First-principles data

According to PET-OMAD-S (machine-learned potential), CaZn3S4 (space group P3m1, No. 156) (remark: without LO-TO splitting) has a highest phonon wavenumber at q = 0 (without LO–TO splitting) of 376 cm⁻¹.
At the DFT (PBEsol) level, CuAu-ordered Ga2PAs (space group P-4m2) (remark: without LO-TO splitting) shows a highest phonon wavenumber at q = 0 (without LO–TO splitting) of 344 cm⁻¹.
At the DFT (PBEsol) level, Be2RuPt (space group P4/mmm, No. 123) (at 8 GPa) (remark: without LO-TO splitting) shows a highest phonon wavenumber at q = 0 (without LO–TO splitting) of 530 cm⁻¹.
According to PET-OMat-S+D3(BJ) (machine-learned potential), Zn3SeTe2 (space group P3m1, No. 156) (remark: without LO-TO splitting) has a highest phonon wavenumber at q = 0 (without LO–TO splitting) of 230 cm⁻¹.
At the PET-OMAD-S (machine-learned potential) level, ZrNbSi2 (space group Pmmm, No. 47) (at 5 GPa) (remark: without LO-TO splitting) shows a highest phonon wavenumber at q = 0 (without LO–TO splitting) of 413 cm⁻¹.
At the PET-OMat-S (machine-learned potential) level, TiMoN2 (space group Cc, No. 9) (remark: without LO-TO splitting) shows a highest phonon wavenumber at q = 0 (without LO–TO splitting) of 613 cm⁻¹.
At the MACE-MPA-0 (machine-learned potential) level, Ge2COS (space group Cc, No. 9) (remark: without LO-TO splitting) shows a highest phonon wavenumber at q = 0 (without LO–TO splitting) of 750 cm⁻¹.
At the DFT (r2SCAN) level, L10 NiCu (remark: without LO-TO splitting) shows a highest phonon wavenumber at q = 0 (without LO–TO splitting) of 288 cm⁻¹.
According to MACE-MPA-0 (machine-learned potential), Be2YNbSi2 (space group P-3m1, No. 164) (remark: without LO-TO splitting) has a highest phonon wavenumber at q = 0 (without LO–TO splitting) of 621 cm⁻¹.
At the DFT (PBEsol) level, SnS2 (space group Fd-3m) (remark: without LO-TO splitting) shows a highest phonon wavenumber at q = 0 (without LO–TO splitting) of 315 cm⁻¹. In experiments on SnS2 (P-3m1), the highest zone-centre phonon is 339 cm⁻¹ (single crystal, room-temperature far-infrared reflectivity).
At the DFT (r2SCAN) level, ThGeO4 (space group I4_1/amd, No. 141) (-3% uniaxial strain along [100]) (remark: without LO-TO splitting) shows a highest phonon wavenumber at q = 0 (without LO–TO splitting) of 851 cm⁻¹.
At the Tersoff (force field) level, ordered Si0.125Ge0.875 (space group Pmm2, No. 25) (+0.75% shear strain between [100] and [010]) (remark: without LO-TO splitting) shows a highest phonon wavenumber at q = 0 (without LO–TO splitting) of 424 cm⁻¹.